Calculated properties

rhombohedral zinc oxide [R3m], (11-20) face, 4.8 Å film by LDA => EA 4.05 eV; vs measured: ZnO (P63mc): electron affinity 4.38 eV ((11-20) face)
Hg2ZnS3 [Cmc21], (010) surface, 10.5 Å film by WC => EA 4.77 eV
rhombohedral Cl6HgMnRb2 [R-3], (11-20) face, 10.9 Å film by r2SCAN+rVV10 (remark: not the ground state) => EA 4.17 eV
tetragonal ordered Sc0.5In0.25Al0.25N [P4/mmm], (110) face, 11.1 Å film by HSE12 => EA 2.74 eV
orthorhombic gallium monoxide [Immm], (010) face, 7.9 Å film by PBEsol+D3 => EA 3.37 eV
UNCl [P4/nmm], (100) surface, 3.8 Å film by r²SCAN => EA 3.61 eV
orthorhombic MnN3Zn2 [Cmc2_1], (110) face, 9.4 Å film by r²SCAN (remark: not the ground state) => EA 4.42 eV
Ca2I6Mn, nanosheet by HSE06 => EA 2.77 eV
monoclinic ordered In0.5Al0.5Se [C2/c], (001) face, 22.1 Å film by PBEsol => EA 4.25 eV
thortveitite-type scandium pyrogermanate [C2/m], (110) face, 5.1 Å film by r²SCAN => EA 3.00 eV
InAl2BAs4 [R3m], (11-20) surface, 7.9 Å film by r²SCAN => EA 4.04 eV
monoclinic rubidium ozonide [P2_1/c], (001) face, 7.4 Å film by PBEsol => EA 3.42 eV
tetragonal CdKO2Rb [I4mm], (110) face, 11.3 Å film by SOGGA => EA 2.25 eV
orthorhombic CdHgMgS3 [Imm2], (010) face, 8.2 Å film by r2SCAN+rVV10+SOC => EA 4.24 eV
CaSn2Te3, (001)-oriented film, about 13 Å thick ({110} on the underlying cubic axes), with Se for the outermost Te by r²SCAN => EA 4.33 eV
CsMgBr3 [P63/mmc], (10-10) surface, 6.5 Å film by HSE06 => EA 1.20 eV